Simulation summary

## InAlS2Se (space group Cmc21, No. 36), atomically thin sheet, 2 layers
SCAN+rVV10 results
electron affinity: 4.55 eV

## ZrSe2 (space group R-3m, No. 166), atomically thin sheet, 4 layers
LDA results
electron affinity: 5.54 eV
measured: ZrSe2 (P-3m1): electron affinity = 5.02 eV ((001) face, photoemission threshold minus known band gap)

## Sn2S3, atomically thin sheet
TPSS results
electron affinity: 4.50 eV

## InGa5Se2S4 (space group Cm, No. 8), atomically thin sheet, 1 layer
HSE06+D3 results
remark: doubtful
electron affinity: 3.63 eV

## KLaS2 (space group R-3m, No. 166), (11-20) face, 6.4 Å film
PBEsol results
electron affinity: 2.22 eV

## CaHI, substitutional Sr impurity at the Ca site in a sheet, 25% Sr
HSE06 results
electron affinity: 2.42 eV

## SrNi2P2 (space group I4/mmm, No. 139), (1 0 0) face, 3.9 Å film
r2SCAN results
electron affinity: 4.59 eV

## AgHg2AlS4 (space group I-42m, No. 121), (1 0 0) face, 5.8 Å film
r2SCAN results
electron affinity: 4.19 eV